Computed values

vanadium ferrite (C2/m, no. 12) by r2SCAN+U => computed minimum vertical gap between the valence and conduction bands 1.13 eV
B11 O10 S7 Si2 (P3, no. 143) by r2SCAN+rVV10 => crystal density 2.35 g/cm^3, energy relative to competing phases 38 meV atom⁻¹, E_coh per atom 5.96 eV atom⁻¹
KMgFe4As4 (P4/mmm) by r2SCAN => atomic volume 19.1 Å^3/atom
sodium orthoniobate (Fmm2, no. 42) by r2SCAN => crystal density 3.60 g/cm^3, energy relative to competing phases 86 meV atom⁻¹, E_coh per atom 4.98 eV atom⁻¹ [expt.: Na3NbO4 (cubic): density 3.83 g/cm³]
Ba2 Bi2 Ca1 Mn2 O2 (I4/mmm, no. 139), double counting: following, kelvin: 600 by PBEsol+DMFT at 600 K => magnetic-ion share of the DOS at whichever edge of that gap has the smaller share 13 %
cesium tetrachlorogallate (Pmn2₁, no. 31) by optB86b-vdW => atomic volume 33.3 Å^3/atom [expt.: CsGaCl4 (Pnma): volume 32.73 Å³/atom (diffraction)]
Ag2ZnI4 (I-4) by r2SCAN+rVV10 => formation energy from the elements -0.44 eV atom⁻¹
F1 Se1 Tl3 (R3̄, no. 148) by vdW-DF-cx => magnetic moment 0.00 μ_B/atom